[PET-MAD-S 1.6 (machine-learned potential)] zinc-blende GaSb in F-43m, on the lattice of AlSb: shear modulus (Hill average) = 27.98 GPa, Young's modulus (Hill average) = 69.08 GPa, elastic constant C11 = 69.05 GPa, elastic constant C12 = 30.54 GPa, elastic constant C44 = 35.94 GPa, Poisson's ratio (Hill average) = 0.235; vs lab value: unstrained GaSb (F-43m): shear modulus 34.2 GPa (isotropic average of measured elastic constants), Young's modulus 85 GPa (polycrystal, 298 K), C11 88.4 GPa (at 298 K, from ultrasonic wave velocities), C12 40.33 GPa (single crystal, 293 K, ultrasonic), C44 44.8 GPa (302 K, ultrasonic pulse-echo); unstrained GaSb (sphalerite, F-43m): Poisson's ratio 0.3
[PET-OMat-S (machine-learned potential)] Fe in Fm-3m: shear modulus (Hill average) = 99.55 GPa, Young's modulus (Hill average) = 227.8 GPa, elastic constant C11 = 166.4 GPa, elastic constant C12 = 76.93 GPa, elastic constant C44 = 168.6 GPa, Poisson's ratio (Hill average) = 0.144; vs lab value: Fe (Im-3m): shear modulus 80.26 GPa (298 K), Poisson's ratio 0.28 (welded); Fe (bcc, Im-3m): Young's modulus 197 GPa